According to DFT-HSE06, hexagonal ordered TiI₁.₅Br₁.₅ [#189] has a maximum absolute site-projected moment within Ti spheres of 0.80 μ_B.
According to r2SCAN+U+rVV10, trigonal TlCrGeCl₆ [#149] has a conduction-band effective mass of 5.40 m₀.
At the DFT-HSE06 level, rhombohedral Sr₂La₃Co₄FeO₁₅ [#160] shows a calculated Eg (one spin channel) of 2.81 eV.
At the DFT-r2SCAN level, orthorhombic BaAg₂GaS₄ [#23] shows an Ag-site Vzz of 8.58 ×10²¹ V/m², an Ag quadrupolar asymmetry parameter ηQ of 0.99, a Ba-site Vzz of -3.17 ×10²¹ V/m², a Ba quadrupolar asymmetry parameter ηQ of 0.14, a modulus of the barium nuclear quadrupole coupling e²Qq/h of 18.1 MHz and a highest zero-field quadrupole resonance frequency of the Ba nuclei of 9.08 MHz.
According to DFT-r2SCAN, tetragonal Mn₂TiSi [#123] has a nearest-neighbour Mn–Si distance of 2.56 angstrom and a nearest-neighbour Mn–Ti distance of 2.56 angstrom.
According to r2SCAN+U, trigonal RbAg₂FeV₂O₈ [#147] has an energy separation to the next valence band of the same spin of 0.00 eV.
According to DFT-r2SCAN, La2Ni4AgSb3 [P-4m2] has a DOS(EF) of 0.44 per eV per atom.
According to DFT-r2SCAN, monoclinic Ag₂GeS₃ [#14] has a nearest-neighbour Ge–S distance of 2.18 angstrom and a nearest-neighbour Ag–S distance of 2.51 angstrom.
At the DFT-r2SCAN level, monoclinic CuHgGeF₆ [#5] shows a magnetic moment on the copper atom of 0.53 μ_B.
According to DFT-r2SCAN, CuNiRhS4 [Imma] has a magnetization M of 0.0 Bohr magnetons per atom.
According to DFT-r2SCAN, tetragonal CeIrGe₃ [#107] has a calculated bandgap of 0.0 eV. Experiment gives it a band gap of 0 eV (a metal, no gap).
According to DFT-r2SCAN, orthorhombic Zr₂FeSi₂ [#71] has a maximum integrated spin magnetization within an atomic sphere of 2.31 μ_B.
According to DFT-r2SCAN, tetragonal Sr₂Pd₄InSb₃ [#115] has a CIELAB lightness L* of 80, an a* value of -8, a colour coordinate b* of 34 and a C*ab of 35.
According to r2SCAN+rVV10, monoclinic K₂PbNpS₄ [#10] has an electron effective mass for density of states calculations of 14 m₀, an effective conduction band density of states (300 K) of 1.3e+21 per cm³, a CB1–CB2 separation within the CBM spin channel of 0.04 eV, an effective mass (holes) of 0.93 m₀, a m*_DOS,h of 1.1 m₀ and an effective valence band density of states (300 K) of 3e+19 per cm³.
At the DFT-r2SCAN level, cubic Zn₃P₂ [#206] shows an average Bader volume of Zn of 14.2 Å3 and an average Bader volume of P of 24.3 Å3.
At the r2SCAN+rVV10 level, tetragonal LaZrSb [#139] shows an average volume per atom of 28 Å³/atom.